Q: What does DFT-PBEsol give for zinc-blende SiGe (+2.25% [110] uniaxial strain, lateral dimensions fixed)?
A: The calculated smallest direct gap is 1.286 eV.

Q: What does hybrid DFT (HSE06) give for Cd2BN2Cl (C2/c)?
A: The calculated smallest direct gap is 3.251 eV.

Q: What does hybrid DFT (HSE06) give for Mg2CdZnSe4 (Cm)?
A: The calculated smallest direct gap is 2.600 eV.

Q: What does hybrid DFT (HSE06) give for vacancy-ordered double perovskite Rb2SnCl6 (Fm-3m)?
A: The calculated smallest direct gap is 3.887 eV.
Experimentally, Rb2SnCl6 (Fm-3m) has an optical gap of 4.42 eV (powder, diffuse reflectance).

Task: estimate the HSE06+D3(BJ) result for HfSnS4 (C2/m).
Answer: calculated smallest direct gap 1.467 eV

Q: What does DD-RSH-CAM give for SrBa3S4 (R-3m) (on the lattice of SrPb3S4)?
A: The calculated smallest direct gap is 3.536 eV.

Q: What does hybrid DFT (HSE06) give for h-BN (6 GPa)?
A: The calculated smallest direct gap is 5.744 eV.
Measurements on BN (hexagonal (layered), P63/mmc) find a smallest direct gap of 6.42 eV (film, 300 K, photocurrent excitation spectroscopy).

Q: What does hybrid DFT (HSE06) give for PtZnF4 (I-4) (in the unit cell of PdZnF4)?
A: The calculated smallest direct gap is 4.214 eV.

Q: What does r²SCAN+D3(BJ) give for Al6P2AsSb3 (P3m1)?
A: The calculated smallest direct gap is 0.672 eV.

Q: What does DFT (LDA) give for InO (I4/mmm)?
A: The calculated smallest direct gap is 0.695 eV.

Task: estimate the HSEsol result for InAlPSb (P2221) (in the unit cell of InAlAsSb).
Answer: calculated smallest direct gap 0.823 eV

Q: What does DFT (r2SCAN) give for Bi2O2S (Pnnm) (under uniaxial strain of +0.5% in the [001] direction)?
A: The calculated smallest direct gap is 1.605 eV.